## strontium aluminate in C2
r2SCAN+rVV10 results
remark: without LO-TO splitting
top zone-centre optical mode: 926 1/cm

## MgCuNaSiS4 in Pc
DFT-r2SCAN results
remark: without LO-TO splitting
top zone-centre optical mode: 540 1/cm

## wurtzite BeTe in P63mc
HSEsol results
remark: without LO-TO splitting
top zone-centre optical mode: 522 1/cm
experiment: BeTe (F-43m): highest zone-centre phonon 461 cm⁻¹ (film, Raman scattering)

## Sc2O3 in Amm2
DFT-r2SCAN results
remark: without LO-TO splitting
top zone-centre optical mode: 642 1/cm
experiment: Sc2O3 (Ia-3): highest zone-centre phonon 669 cm⁻¹ (powder, Raman)

## YAcO3 (yttrium actinium oxide) in Pnma
DFT-r2SCAN results
remark: without LO-TO splitting
top zone-centre optical mode: 611 1/cm

## Ti2BiNaO2F8 in C2
r2SCANh results
remark: without LO-TO splitting
top zone-centre optical mode: 832 1/cm

## Be3AlAsTe3 in Pmn21
HSEsol results
remark: without LO-TO splitting
top zone-centre optical mode: 552 1/cm

## RbZrF5 in P-1
PBE0 results
remark: without LO-TO splitting
top zone-centre optical mode: 586 1/cm

## barium metatantalate in Fm-3m
DFT-r2SCAN results
remark: without LO-TO splitting
top zone-centre optical mode: 928 1/cm

## Zn2NCl in Pna21
DFT-r2SCAN results
remark: without LO-TO splitting
top zone-centre optical mode: 726 1/cm

## ScNb3O6 (scandium niobium oxide) in R-3
DFT-r2SCAN results
remark: without LO-TO splitting
top zone-centre optical mode: 766 1/cm

## Ga2Al5P5S3 in Pmc21
r2SCANh results
remark: without LO-TO splitting
top zone-centre optical mode: 533 1/cm

## cubic germanium telluride
HSEsol results
remark: without LO-TO splitting
top zone-centre optical mode: -118 1/cm
experiment: GeTe (rhombohedral, R3m): highest zone-centre phonon 122 cm⁻¹ (A1 mode, Raman)

## LuVO3 in Pnma
r2SCAN+U results
remark: without LO-TO splitting
top zone-centre optical mode: 658 1/cm

## Ca3SnTe4 (calcium tin telluride) in Pm-3m
r2SCAN+rVV10 results
remark: without LO-TO splitting
top zone-centre optical mode: 174 1/cm

## AlIn2AsSe3 in P2221
r2SCAN+rVV10 results
remark: without LO-TO splitting
top zone-centre optical mode: 443 1/cm

## Mg2Si2As3P in C2
DFT-r2SCAN results
remark: without LO-TO splitting
top zone-centre optical mode: 452 1/cm

## CuBe4O5 (copper beryllium oxide) in P-4m2
r2SCAN+U results
remark: without LO-TO splitting
top zone-centre optical mode: 1066 1/cm

## 3R-copper scandium oxide
r2SCANh results
remark: without LO-TO splitting
top zone-centre optical mode: 710 1/cm

## NaLiBeF4 (sodium lithium beryllium fluoride) in Pnma
DFT-r2SCAN results
remark: without LO-TO splitting
top zone-centre optical mode: 892 1/cm

## Na4SrFe3P4O16 in Pm
r2SCAN+U results
remark: without LO-TO splitting
top zone-centre optical mode: 1203 1/cm

## LuBiS3 (lutetium bismuth sulfide) in Pnma
r2SCANh results
remark: without LO-TO splitting
top zone-centre optical mode: 328 1/cm

## β-chromium phosphate in Cmcm
PBEsol+U results
remark: without LO-TO splitting
top zone-centre optical mode: 1176 1/cm

## YCrWO6 (yttrium chromium tungsten oxide) in P312
DFT-r2SCAN results
remark: without LO-TO splitting
top zone-centre optical mode: 805 1/cm

## Ca2Mg2CN4 in Pnma
DFT-HSE06 results
remark: without LO-TO splitting
top zone-centre optical mode: 2149 1/cm

## CuBe3GaO5 (copper beryllium gallium oxide) in R3m
DFT-r2SCAN results
remark: without LO-TO splitting
top zone-centre optical mode: 997 1/cm

## sodium manganese trifluoride in Pnma
r2SCAN+U results
remark: without LO-TO splitting
top zone-centre optical mode: 468 1/cm

## Pb3Bi2Te6 (lead bismuth telluride) in Cmcm
r2SCAN+rVV10 results
remark: without LO-TO splitting
top zone-centre optical mode: 143 1/cm

## Ga2IrNb3O12 (gallium iridium niobium oxide) in P21/c
DFT-r2SCAN results
remark: without LO-TO splitting
top zone-centre optical mode: 830 1/cm

## Pb2InPaS6 (lead indium protactinium sulfide) in P21/c
DFT-PBEsol results
remark: without LO-TO splitting
top zone-centre optical mode: 363 1/cm

## Ba7SrCaSi12O15(CN2)6N8 in P1
PBE0 results
remark: without LO-TO splitting
top zone-centre optical mode: 2308 1/cm

## Ti4Cu3Li2Na3O12 in Cmcm
r2SCAN+U results
remark: without LO-TO splitting
top zone-centre optical mode: 772 1/cm